Co2 Mn1 in Fd3̄m / PBEsol / density: 8.226 g/cm³ / mean distance to the nearest neighbour: 2.443 Å / lattice constant a: 6.535 Å / mean distance from the Mn site to its 16 nearest neighbours: 2.739 Å
N5 Sc3 Y2 in C2/m / PBEsol / density: 5.104 g/cm³ / mean distance to the nearest neighbour: 2.266 Å / lattice constant a: 10.88 Å / lattice constant b: 3.271 Å / lattice constant c: 8.029 Å / β of the conventional cell: 119.4 °
Ni2 Ru1 Si8 V1 in P4/mmm / PBE / density: 4.798 g/cm³ / mean distance to the nearest neighbour: 2.376 Å / lattice constant a: 5.137 Å / lattice constant c: 6.481 Å / mean distance from the V site to its 8 nearest neighbours: 2.517 Å
PtRuNi2Si4 in Pm / PBE / density: 8.125 g/cm³ / mean distance to the nearest neighbour: 2.360 Å / lattice constant a: 5.446 Å / lattice constant b: 3.196 Å / lattice constant c: 6.175 Å / β of the conventional cell: 90.48 °
NaCl-type erbium antimonide / PBEsol / density: 8.333 g/cm³ / mean distance to the nearest neighbour: 3.065 Å / lattice constant a: 6.130 Å / mean distance from the Sb site to its 6 nearest neighbours: 3.065 Å; vs observed: a = 6.11 Å (powder)
palladium(II) bromide in R3̄m / rev-vdW-DF2 / density: 6.201 g/cm³ / mean distance to the nearest neighbour: 2.646 Å / lattice constant a: 3.808 Å / lattice constant c: 17.03 Å / mean distance from the Pd site to its 6 nearest neighbours: 2.646 Å; vs observed: PdBr2 (monoclinic P2_1/c, P21/c): density = 5.35 g/cm³ (pyknometry)
calcium selenate in P6₂22 / PBEsol / density: 3.129 g/cm³ / mean distance to the nearest neighbour: 1.770 Å / lattice constant a: 7.151 Å / lattice constant c: 6.580 Å; vs observed: CaSeO4 (tetragonal, I41/a): density = 3.93 g/cm³
Bi3 In1 Se1 Te5 in Cm / r2SCAN / density: 7.030 g/cm³ / mean distance to the nearest neighbour: 2.973 Å / lattice constant a: 21.25 Å / lattice constant b: 4.341 Å / lattice constant c: 7.530 Å / β of the conventional cell: 97.24 °
Ni1 Rh1 Ru2 in P3m1 / PBE / density: 11.39 g/cm³ / mean distance to the nearest neighbour: 2.588 Å / lattice constant a: 2.700 Å / lattice constant c: 8.397 Å / mean distance from the Rh site to its 12 nearest neighbours: 2.673 Å
O1 Te5 Zn6 in P31m / r2SCAN / density: 5.797 g/cm³ / mean distance to the nearest neighbour: 2.361 Å / lattice constant a: 7.161 Å / lattice constant c: 6.748 Å / mean distance from the O site to its 4 nearest neighbours: 2.038 Å
Bi2 Mg2 Te5 in P3̄m1 / rVV10 / density: 5.769 g/cm³ / mean distance to the nearest neighbour: 2.977 Å / lattice constant a: 4.556 Å / lattice constant c: 17.68 Å / mean distance from the Mg site to its 3 nearest neighbours: 2.722 Å
3R-tantalum disulfide in R3m / PBE+D3(BJ) / density: 7.246 g/cm³ / mean distance to the nearest neighbour: 2.468 Å / lattice constant a: 3.301 Å / lattice constant c: 17.85 Å / mean distance from the Ta site to its 6 nearest neighbours: 2.469 Å; vs observed: a = 3.32, c = 17.94 Å (3-layer polytype, powder X-ray diffraction); TaS2 (phase not stated): density = 6.86 g/cm³
Nb1 O6 Sc1 Sr2 in Pmm2 / PBE / density: 4.948 g/cm³ / mean distance to the nearest neighbour: 2.111 Å / lattice constant a: 4.066 Å / lattice constant b: 8.166 Å / lattice constant c: 4.135 Å / mean distance from the Sc site to its 5 nearest neighbours: 2.072 Å
O2 Sn1 Zn1 in P4/nmm / rev-vdW-DF2 / density: 5.938 g/cm³ / mean distance to the nearest neighbour: 2.079 Å / lattice constant a: 3.885 Å / lattice constant c: 8.006 Å / mean distance from the Zn site to its 4 nearest neighbours: 2.020 Å
Mo1 O4 W1 in Pc / PBE / density: 9.222 g/cm³ / mean distance to the nearest neighbour: 2.042 Å / lattice constant a: 4.893 Å / lattice constant b: 4.655 Å / lattice constant c: 5.623 Å / β of the conventional cell: 104.8 °
Pt1 S1 Se3 Ti1 in P3m1 / PBE+D3(BJ) / density: 7.046 g/cm³ / mean distance to the nearest neighbour: 2.495 Å / lattice constant a: 3.603 Å / lattice constant c: 10.73 Å / mean distance from the Ti site to its 6 nearest neighbours: 2.520 Å
lead titanate in R32 / PBE / density: 7.220 g/cm³ / mean distance to the nearest neighbour: 2.066 Å / lattice constant a: 5.770 Å / lattice constant c: 14.51 Å / mean distance from the Ti site to its 6 nearest neighbours: 2.016 Å; vs observed: PbTiO3 (P4mm): density = 7.9 g/cm³ (single crystal)
S4 Si1 Zr1 in R3̄m / r2SCAN / density: 3.855 g/cm³ / mean distance to the nearest neighbour: 2.450 Å / lattice constant a: 4.587 Å / lattice constant c: 17.55 Å / mean distance from the Si site to its 8 nearest neighbours: 2.550 Å
C1 Sn1 W3 in Pm3̄m / PBEsol / density: 15.43 g/cm³ / mean distance to the nearest neighbour: 2.267 Å / lattice constant a: 4.187 Å / mean distance from the W site to its 2 nearest neighbours: 2.094 Å
Cu1 O4 Zn3 in Cm / r2SCAN / density: 5.708 g/cm³ / mean distance to the nearest neighbour: 1.951 Å / lattice constant a: 11.88 Å / lattice constant b: 3.203 Å / lattice constant c: 5.609 Å / β of the conventional cell: 118.0 °
Cd3 Mg1 Te4 in Cc / PBEsol / density: 5.318 g/cm³ / mean distance to the nearest neighbour: 2.799 Å / lattice constant a: 9.154 Å / lattice constant b: 15.86 Å / lattice constant c: 8.783 Å / β of the conventional cell: 121.3 °
technetium trioxide in Pm3̄m / PBE / density: 4.557 g/cm³ / lattice constant a: 3.760 Å
Ge1 Ir4 Si3 in R3 / PBEsol / density: 14.21 g/cm³ / mean distance to the nearest neighbour: 2.479 Å / lattice constant a: 6.717 Å / lattice constant c: 8.306 Å / mean distance from the Ir site to its 13 nearest neighbours: 2.743 Å
defect chalcopyrite ZnGa2S4 in I-4 / PBEsol / density: 3.880 g/cm³ / lattice constant a: 5.255 Å / lattice constant c: 10.32 Å / mean distance from the S site to its 3 nearest neighbours: 2.299 Å; vs observed: density = 3.8 g/cm³ (defect chalcopyrite, structure assignment uncertain), a = 5.274, c = 10.44 Å (thiogallate)
γ-TiCu in P4/nmm / r2SCAN / density: 6.540 g/cm³ / mean distance to the nearest neighbour: 2.582 Å / lattice constant a: 3.099 Å / lattice constant c: 5.893 Å / mean distance from the Cu site to its 12 nearest neighbours: 2.723 Å; vs observed: a = 3.108, c = 5.887 Å (diffraction); TiCu (amorphous): density = 6.25 g/cm³
Ni1 Pd1 Si2 in P2₁ / PBEsol / density: 7.281 g/cm³ / mean distance to the nearest neighbour: 2.399 Å / lattice constant a: 4.482 Å / lattice constant b: 4.848 Å / lattice constant c: 4.649 Å / β of the conventional cell: 92.42 °
In3 N4 Y1 in Pm3̄m / PBE / density: 7.484 g/cm³ / mean distance to the nearest neighbour: 2.385 Å / lattice constant a: 4.771 Å / mean distance from the Y site to its 6 nearest neighbours: 2.385 Å
AlP3N4 in Pmm2 / PBE+D3(BJ) / density: 3.221 g/cm³ / mean distance to the nearest neighbour: 1.727 Å / lattice constant a: 3.471 Å / lattice constant b: 5.702 Å / lattice constant c: 4.583 Å / mean distance from the P site to its 3 nearest neighbours: 1.776 Å
In4AlBN6 in P3m1 / PBEsol / density: 6.131 g/cm³ / mean distance to the nearest neighbour: 1.949 Å / lattice constant a: 3.361 Å / lattice constant c: 16.09 Å / mean distance from the In site to its 4 nearest neighbours: 2.119 Å
K1 Nb1 O6 Sr1 Zr1 in F4̄3m / r2SCAN / density: 4.984 g/cm³ / mean distance to the nearest neighbour: 2.177 Å / lattice constant a: 8.154 Å / mean distance from the K site to its 12 nearest neighbours: 2.883 Å
Al1 S4 V1 in P6̄m2 / PBE+D3(BJ) / density: 3.371 g/cm³ / mean distance to the nearest neighbour: 2.372 Å / lattice constant a: 3.266 Å / lattice constant c: 10.99 Å / mean distance from the Al site to its 6 nearest neighbours: 2.377 Å
cubic barium zirconate in Pm3̄m / PBE / density: 6.073 g/cm³ / mean distance to the nearest neighbour: 2.290 Å / lattice constant a: 4.229 Å / mean distance from the Zr site to its 6 nearest neighbours: 2.114 Å; vs observed: density = 6.26 g/cm³ (pycnometry), a = 4.19 Å